monoclinic IrO6ScY2 in P21/c
functional: r2SCAN
bulk modulus: 198 GPa

CsLa3P2Se2 in R-3m, (0001) surface
functional: r2SCAN
E_vac − E_VBM: 1.50 eV

NiAs-type chromium antimonide in P63/mmc
functional: r²SCAN+rVV10
density: 7.02 g/cm³
decomposition energy ΔE_d (compound minus competing phases): -81 meV per atom
E_coh: 3.42 eV per atom
electronic density of states at the Fermi level N(E_F): 0.40 per eV per atom
measured: density = 7.11 g/cm³

Cr23C6-type B6Fe23 in Fm-3m
functional: r2SCAN
largest local moment: 3.08 μB
volume magnetization μ_0M: 2.21 T
magnitude of the spin polarisation P at the Fermi energy: 40 %
energy advantage of parallel spin alignment over the best alternative arrangement: 51 meV per magnetic atom
measured: saturation magnetisation = 1.7 T (298 K)

tetragonal CuGeO3 (copper germanate) in P42/nmc, (001)-oriented surface
functional: r²SCAN+U+rVV10
E_vac − E_VBM: 7.56 eV

hexagonal PRbZn in P63/mmc
functional: r2SCAN
V/N: 26.1 Å³ per atom

Th2O2TeS in P4/nmm
functional: HSE06
theoretical minimum vertical gap between the valence and conduction bands: 0.91 eV

tetragonal AsMgRb in P4/nmm, start: r²SCAN
functional: GW (G₀W₀@r²SCAN)
theoretical band gap E_g: 2.23 eV

hexagonal CoCu3Si9Th7 in P-6
functional: r2SCAN
V/N: 20.8 Å³ per atom

orthorhombic Ba2MoO5 in Pna21
functional: r²SCAN+U
remark: without LO-TO splitting
top zone-centre optical mode: 823 cm^-1

orthorhombic Ba3CaHfLi3LuO9 in C2221
functional: r2SCAN
heat of formation: -3.01 eV per atom

monoclinic B2CoNi in P21/m, (110)-oriented surface, treated as non-magnetic
functional: r2SCAN
specific surface energy: 2.34 J/m^2

monoclinic Mo3Nb2O14 in Pm, (100)-oriented surface
functional: r2SCAN
remark: may be polar
specific surface energy: 0.89 J/m^2

BaCaY2F10 in Cc
functional: r²SCAN+rVV10
density: 4.76 g/cm³
decomposition energy ΔE_d (compound minus competing phases): 18 meV per atom
E_coh: 6.00 eV per atom

BiSbS3 in Pnma, (201) surface
functional: r²SCAN+rVV10
specific surface energy: 0.34 J/m^2

monoclinic CF12O2Te2 in C2/m, (110)-oriented surface
functional: r²SCAN+rVV10
specific surface energy: 0.12 J/m^2

hexagonal Ca2MgRe3 in P63/mmc
functional: r2SCAN
V/N: 19.4 Å³ per atom

C49 zirconium disilicide, (130)-oriented surface
functional: r2SCAN
vacuum work function: 4.22 eV
measured: ZrSi2 (Cmcm): work function = 3.95 eV

RaHgTe2 in I4/mcm
functional: r²SCAN+rVV10
V/N: 40.0 Å³ per atom

orthorhombic Ni2Tb2Zn in Immm, (013)-oriented surface, treated as non-magnetic
functional: r2SCAN
vacuum work function: 3.20 eV

monoclinic BiCs4NbO3Rb in P21/c
functional: r²SCAN+rVV10
bulk modulus: 14 GPa

orthorhombic AlLaO5Sr2 in Ima2
functional: PBEsol ΔSCF, scaled to measurement
predicted lowest Ce³⁺ 4f → 5d excitation energy: 2.75 eV

orthorhombic Sc2SeSi in Cmcm
functional: r2SCAN
density: 4.26 g/cm³
decomposition energy ΔE_d (compound minus competing phases): 4 meV per atom
E_coh: 5.18 eV per atom
electronic density of states at the Fermi level N(E_F): 0.45 per eV per atom

trigonal Ge6Hf10N in P-31m, treated as non-magnetic
functional: r2SCAN
V/N: 17.6 Å³ per atom